First-principles data

Crystal; Symmetry; Case; Method; Remark; Result; experiment
Ta₂HfN; #129; 4 GPa; GGA-PBEsol; -; electronic density of states near the Fermi level (within about 0.2 eV) 0.634 states/eV per atom; -
PtAl; Pmmn; -; r²SCAN; -; "electronic density of states near the Fermi level (within about 0.2 eV) 0.380 states/eV per atom; Fermi-surface average of vF 6.700 10⁵ m/s"; -
ZnPdHf₄; #65; -; BLYP; -; electronic density of states near the Fermi level (within about 0.2 eV) 0.480 states/eV per atom; -
Heusler InPd₂Hf; -; -; LAK; -; "electronic density of states near the Fermi level (within about 0.2 eV) 0.557 states/eV per atom; Fermi-surface average of vF 4.823 10⁵ m/s"; -
PtAg₅; #65; -; GGA-PBEsol; -; "electronic density of states near the Fermi level (within about 0.2 eV) 0.263 states/eV per atom; arithmetic mean of the Voigt and Reuss shear moduli 41.81 GPa; isotropic Young's modulus in the Voigt–Reuss–Hill (VRH) scheme 114.1 GPa; Poisson's ratio (Voigt–Reuss–Hill average) 0.365; polycrystalline longitudinal sound velocity 3.967 km/s; speed of sound (shear waves, polycrystal) 1.830 km/s"; -
TaGe₂; #70; -; LAK; -; electronic density of states near the Fermi level (within about 0.2 eV) 0.287 states/eV per atom; -
ZrMg₂N₂; #164; -; GGA-PBEsol; -; electronic density of states near the Fermi level (within about 0.2 eV) 0.252 states/eV per atom; -
Sn₃Ge; #225; -; r2SCAN+rVV10; doubtful: the k-mesh, or the interpolation on it, may be too coarse; "electronic density of states near the Fermi level (within about 0.2 eV) 0.483 states/eV per atom; Fermi-surface average of vF 13.44 10⁵ m/s"; -
VN₂S₆; #146; under biaxial strain of +0.75% in the (0001) plane; HISS; -; electronic density of states near the Fermi level (within about 0.2 eV) 0.322 states/eV per atom; -
Ir₂ZrAs₂; #139; -; LDA; -; electronic density of states near the Fermi level (within about 0.2 eV) 0.460 states/eV per atom; -
B19 PdTi; #51; under biaxial strain of +1.2% in the (100) plane; GGA-PBEsol; -; "electronic density of states near the Fermi level (within about 0.2 eV) 1.198 states/eV per atom; Fermi-surface average of vF 2.848 10⁵ m/s; energy relative to the unstrained structure 2.726 meV/atom; mean in-plane normal stress in the tension-positive convention 2.776 GPa"; -
hcp Al; -; uniaxial [0001] strain of +1.6%, laterally clamped; MS2; -; "electronic density of states near the Fermi level (within about 0.2 eV) 0.409 states/eV per atom; Fermi-surface average of vF 15.43 10⁵ m/s; uniaxial stress σ (positive in tension) 1.710 GPa"; -
RuNb₃; #225; 10 GPa; HSE; -; "electronic density of states near the Fermi level (within about 0.2 eV) 0.438 states/eV per atom; Fermi-surface average of vF 6.695 10⁵ m/s"; -
C38-type AlMnGe; -; +2% [001] uniaxial strain; HSE; -; "electronic density of states near the Fermi level (within about 0.2 eV) 0.262 states/eV per atom; spin polarization ratio near the Fermi energy -8.27 %; maximum site-projected spin moment 3.866 μ_B"; unstrained AlMnGe (P4/nmm): ordered moment = 1.4 μB (powder, for Mn, neutron diffraction)
Pt3Cd; Pm-3m; on the lattice of Pt3In; r²SCAN; -; "electronic density of states near the Fermi level (within about 0.2 eV) 0.893 states/eV per atom; Fermi-surface average of vF 4.467 10⁵ m/s"; -
BaLaSc2O6; Fm-3m; -; LDA (VWN); -; electronic density of states near the Fermi level (within about 0.2 eV) 0.771 states/eV per atom; -
A15 V₃Ge; -; -; LDA; -; electronic density of states near the Fermi level (within about 0.2 eV) 1.581 states/eV per atom; -
MoZr₂S₆; #12; -; HSE; -; "electronic density of states near the Fermi level (within about 0.2 eV) 0.180 states/eV per atom; spin polarization ratio near the Fermi energy 99.99 %; maximum site-projected spin moment 1.590 μ_B"; -
Ti4GaSiN2; P-6m2; -; GGA-PBEsol; -; "electronic density of states near the Fermi level (within about 0.2 eV) 0.468 states/eV per atom; arithmetic mean of the Voigt and Reuss shear moduli 115.2 GPa; isotropic Young's modulus in the Voigt–Reuss–Hill (VRH) scheme 285.5 GPa; elastic stiffness coefficient c11 307.9 GPa; elastic stiffness coefficient c12 102.4 GPa; elastic stiffness coefficient c13 124.5 GPa"; -
WZr₂N₃; #164; -; GGA-PBEsol; -; "electronic density of states near the Fermi level (within about 0.2 eV) 0.436 states/eV per atom; arithmetic mean of the Voigt and Reuss shear moduli 132.3 GPa; isotropic Young's modulus in the Voigt–Reuss–Hill (VRH) scheme 346.8 GPa; elastic stiffness coefficient c11 455.4 GPa; elastic stiffness coefficient c12 193.4 GPa; elastic stiffness coefficient c13 256.2 GPa"; -
TiSe; #194; uniaxial [0001] strain of +1%, laterally clamped; PBEsol+D3(BJ); -; "electronic density of states near the Fermi level (within about 0.2 eV) 0.487 states/eV per atom; Fermi-surface average of vF 2.553 10⁵ m/s; energy relative to the unstrained structure 1.455 meV/atom; uniaxial stress σ (positive in tension) 2.929 GPa"; -
Mn₂TiSi; #225; -; r2SCAN+rVV10; doubtful; "electronic density of states near the Fermi level (within about 0.2 eV) 0.641 states/eV per atom; Fermi-surface average of vF 2.522 10⁵ m/s; spin polarization ratio near the Fermi energy -99.55 %; maximum site-projected spin moment 1.360 μ_B"; -
SnPd₂Au; #123; using the AuAg₂Sn cell parameters; r²SCAN; -; "electronic density of states near the Fermi level (within about 0.2 eV) 0.468 states/eV per atom; Fermi-surface average of vF 5.681 10⁵ m/s; Drude ħω_p (rms average over x, y and z) 5.308 eV; bare in-plane plasma frequency ωp,ab 4.783 eV; Drude plasma frequency for light polarized along c 6.227 eV; direction-averaged ρλ 12.24 10⁻¹⁶ Ω m²"; -
MgGaIrCa; #160; -; LDA; -; "electronic density of states near the Fermi level (within about 0.2 eV) 0.637 states/eV per atom; Fermi-surface average of vF 4.225 10⁵ m/s"; -
Al₄N₂PAs; #156; using the Ga₄N₂PAs cell parameters; r2SCAN-L; -; electronic density of states near the Fermi level (within about 0.2 eV) 0.053 states/eV per atom; -
TiCu2Al; Fm-3m; -; r2SCAN+D3(BJ)-ATM; -; "electronic density of states near the Fermi level (within about 0.2 eV) 0.392 states/eV per atom; Fermi-surface average of vF 5.379 10⁵ m/s"; -
Sc2NiTl; P4/mmm; -; AM05; -; "electronic density of states near the Fermi level (within about 0.2 eV) 0.635 states/eV per atom; Fermi-surface average of vF 4.456 10⁵ m/s"; -
ZrScN; #187; under biaxial strain of +1.5% in the (112̄0) plane; r²SCAN; -; "electronic density of states near the Fermi level (within about 0.2 eV) 0.342 states/eV per atom; energy relative to the unstrained structure 6.009 meV/atom; mean in-plane normal stress in the tension-positive convention 3.890 GPa"; -
A15 V3Au; Pm-3n; -2.4% biaxial strain in the (001) plane; PBEsol+SOC; doubtful: the average over energy may be far from the value at the Fermi level itself, and can even change the other way; electronic density of states near the Fermi level (within about 0.2 eV) 1.713 states/eV per atom; -
Pt₅YTe; #123; -; LDA (VWN); -; electronic density of states near the Fermi level (within about 0.2 eV) 0.450 states/eV per atom; -
TaHfInC; P-6m2; -; HSE03; -; electronic density of states near the Fermi level (within about 0.2 eV) 0.278 states/eV per atom; -
Li₂AuZr; #25; -; WC; -; "electronic density of states near the Fermi level (within about 0.2 eV) 0.632 states/eV per atom; Fermi-surface average of vF 3.581 10⁵ m/s"; -